DFT results

With r2SCAN+U, we obtain for triclinic Fe3TiO6 in P-1 a D_calc of 4.75 g cm⁻³ and a decomposition energy (negative if stable) of 75 meV atom⁻¹. Calculations on tetragonal Ba2EuSbO6 in I4/m with r2SCAN+rVV10 yield an atomic volume of 15.2 Å3/atom. In the lab, Ba2EuSbO6 (Fm-3m) shows a volume of 15.29 Å³/atom (diffraction). With PBE+U, we obtain for orthorhombic YMnO3 an atomic volume of 11.7 Å3/atom. Experiment gives YMnO3 (P63cm) a volume of 12.49 Å³/atom (diffraction). With DFT (r2SCAN), we obtain for TaVCr in Imma a D_calc of 11.00 g cm⁻³, an atomization energy per atom of 5.47 eV atom⁻¹ and an electronic DOS g(EF) of 0.44 per eV per atom. Calculations on monoclinic Li2Mn3Te4 in C2/m with r2SCAN+rVV10 yield a D_calc of 4.81 g cm⁻³, a decomposition energy (negative if stable) of 43 meV atom⁻¹ and an atomization energy per atom of 3.36 eV atom⁻¹. Calculations on orthorhombic KBaRuO4 in Cmcm with DFT (r2SCAN) yield a D_calc of 5.50 g cm⁻³, a decomposition energy (negative if stable) of 16 meV atom⁻¹ and an atomization energy per atom of 4.84 eV atom⁻¹. With DFT (r2SCAN), we obtain for AgHf2IrTe4 in Fd-3m an atomic volume of 29.9 Å3/atom. Calculations on monoclinic NaNb3O8 in C2/c with DFT (r2SCAN) yield an atomic volume of 12.2 Å3/atom. Experiment gives NaNb3O8 (Pmmn) a volume of 14.05 Å³/atom (diffraction). With r2SCANh, we obtain for monoclinic Na2CdGe2S6 in Cc a calculated direct gap Eg^dir of 3.47 eV, a D_calc of 3.08 g cm⁻³ and a decomposition energy (negative if stable) of -3 meV atom⁻¹. Measurements on Na2CdGe2S6 (Cc) find a density of 3.128 g/cm³ (monoclinic, calculated from X-ray cell). With DFT (r2SCAN), we obtain for RbLi4NbO5 in P-1 an oxidation potential vs. Li metal of 2.95 V, a reduction potential vs. Li of 0.60 V, a gravimetric capacity from lithium released in the initial oxidation step of 86 mAh/g, a theoretical Li capacity of the first reduction plateau of 62 mAh/g and a width of the electrochemical stability window vs. Li of 2.36 V. With DFT (PBE), we obtain for C15 ZrCo2 in Fd-3m (NM calculation) a shear modulus of 90 GPa and a Young's modulus E of 232 GPa. With DFT (r2SCAN), we obtain for cubic BeSO4 in F-43m a D_calc of 1.97 g cm⁻³, a decomposition energy (negative if stable) of 83 meV atom⁻¹ and an atomization energy per atom of 4.92 eV atom⁻¹. In the lab, BeSO4 (I-4) shows a density of 2.4 g/cm³ (298 K). Calculations on triclinic Li2VIO7 in P1 with r2SCAN+U yield a bulk modulus B0 of 73 GPa. Calculations on Ca2La2Cu4O9 in C2/m with r2SCAN+rVV10 yield a maximum magnetic moment on an individual atom of 0.47 Bohr magnetons, a saturation magnetisation μ_0M_s of 0.00 T and a FM stabilisation energy against the most favourable competing order of -41 meV per magnetic atom. Calculations on orthorhombic LuTaO4 in Pnc2 with r2SCANh yield a calculated direct gap Eg^dir of 5.18 eV, a D_calc of 9.39 g cm⁻³ and a decomposition energy (negative if stable) of 41 meV atom⁻¹. When LuTaO4 (phase not stated) is measured, the density is 9.75 g/cm³. With DFT (r2SCAN), we obtain for GdZr4N5 in P4/nmm a bulk modulus B0 of 230 GPa. With DFT (r2SCAN), we obtain for L21 Fe2TiAl a D_calc of 6.38 g cm⁻³, a decomposition energy (negative if stable) of 43 meV atom⁻¹ and an electronic DOS g(EF) of 0.78 per eV per atom. Calculations on infinite-layer SrFeO2 with r2SCAN+U+rVV10 yield a magnetic moment of 0.00 μB/atom. With DFT (PBE), we obtain for zircon-type HoCrO4 (remark: 4f levels left out) a calculated band gap Eg of 0.00 eV. Calculations on orthorhombic RbFeCl4 in Cmcm with r2SCAN+U+rVV10 yield an enthalpy of formation of -1.44 eV atom⁻¹. With DFT (r2SCAN), we obtain for rhombohedral U5C3S2 in R-3m a D_calc of 11.90 g cm⁻³, an atomization energy per atom of 6.46 eV atom⁻¹ and an electronic DOS g(EF) of 0.56 per eV per atom. Calculations on tetragonal Li3PO4 in I-42m with DFT (r2SCAN) yield an enthalpy of formation of -2.57 eV atom⁻¹. Experiment gives Li3PO4 (phase not stated) a formation enthalpy of -2095.8 kJ/mol, or -2.7152 eV/atom (298.15 K). Calculations on triclinic KBa2CoO5 in P-1 with r2SCAN+U yield a D_calc of 4.77 g cm⁻³ and a decomposition energy (negative if stable) of 90 meV atom⁻¹. With DFT (r2SCAN), we obtain for monoclinic K2CuAuCl6 in P21/c an electron effective mass of 0.69 m_e. With DFT (r2SCAN), we obtain for BaCrO2 in P4/mmm an enthalpy of formation of -2.40 eV atom⁻¹. Calculations on rocksalt PbTe in Fm-3m with DFT (r2SCAN) yield a magnetic moment of 0.00 μB/atom. Calculations on cubic LiAlGe in F-43m with DFT (PBE) yield a D_calc of 3.20 g cm⁻³, a decomposition energy (negative if stable) of 133 meV atom⁻¹ and an atomization energy per atom of 3.09 eV atom⁻¹. Calculations on rhombohedral NaYSe2 in R-3m with DFT (r2SCAN) yield a D_calc of 4.38 g cm⁻³, a decomposition energy (negative if stable) of -147 meV atom⁻¹ and an atomization energy per atom of 4.56 eV atom⁻¹. Calculations on Hg3MnS2F6 in P-3m1 with r2SCAN+U+rVV10 yield an enthalpy of formation of -1.61 eV atom⁻¹. Calculations on PbFCl-type SrBrF with r2SCAN+rVV10 yield a magnetic moment of 0.00 μB/atom. With r2SCAN+U, we obtain for tetragonal Co7O8 in I-4m2 a maximum magnetic moment on an individual atom of 2.72 Bohr magnetons, a saturation magnetisation μ_0M_s of 0.44 T and a FM stabilisation energy against the most favourable competing order of -109.6 meV per magnetic atom. With r2SCAN+D4, we obtain for Sb3(C2O4)2Cl5 in P1 an enthalpy of formation of -1.14 eV atom⁻¹.